Calculated properties

compound; symmetry; case; experiment; functional; remark; result
Ga4Al2P5As; Cm; +1% biaxial strain in the (001) plane; -; PBEsol; -; "lattice parameter a 14.53 Å; unit cell dimension b 3.907 Å; cell length c 9.176 Å; density ρ 3.732 g/cm^3; avg. NN distance r_NN 2.370 Å; distance from aluminum to the closest atom in its first coordination shell 2.363 Å"
Co3NiGe4; R3; -1.6% biaxial strain in the (0001) plane; -; BLYP; -; "strain energy 3.744 meV/atom; ⟨σ_∥⟩ (tension positive) -2.686 GPa"
ordered Ta0.5Nb0.5N; P-6m2; -; -; vdW-DF-C09; without LO-TO splitting; maximum zone-center phonon frequency (no LO-TO splitting) 663 1/cm
mercurous bromide (HgBr); Fm-3m; -; -; r2SCAN+D3(BJ); -; "DOS near E_F (about ±0.2 eV) 0.557 states/eV per atom; ⟨v_F⟩ 6.531 10⁵ m/s; energy relative to the I4/mmm phase 299.6 meV/atom"
SmNiFeGa2; I-4m2; -; -; MACE-MPA-0 (machine-learned potential); not the ground state; frequency of the lowest Γ-point optical mode (negative values denote imaginary frequencies) 60.01 1/cm
ZrV3Si4; Pm; -; -; PET-OMat-S (machine-learned potential); -; formation energy per atom -0.49 eV per atom
rocksalt cesium fluoride; Fm-3m; -; band gap = 9.9 eV; HSE06@PBE; -; calculated VBM–CBM gap 7.49 eV
ordered HgS0.5Se0.5; P-4m2; +1% biaxial strain in the (001) plane; -; MACE-MPA-0 (machine-learned potential); -; frequency of the lowest Γ-point optical mode (negative values denote imaginary frequencies) 18.72 1/cm
ordered Ga0.5Al0.5As; P3m1; at 2 GPa; -; PBE; -; (V − V_0)/V_0 -2.882 %
YTiO3; R-3c; -; YTiO3 (phase not stated): saturation moment per atom = 0.168 μB (4.2 K, b and c are easy axes, magnetization); PBEsol+U; -; net spin moment 0.20 Bohr magnetons per atom
SnSi5C6; R3; -2.25% uniaxial strain along [1-100], other dimensions held; -; PBE; -; "avg. NN distance r_NN 1.900 Å; distance from silicon to the closest atom in its first coordination shell 1.854 Å; largest Si–ligand distance in the first coordination shell 1.973 Å"
ordered ZnS0.75Se0.25; P3m1; -; -; Stillinger-Weber (force field); -; frequency of the lowest Γ-point optical mode (negative values denote imaginary frequencies) 59.32 1/cm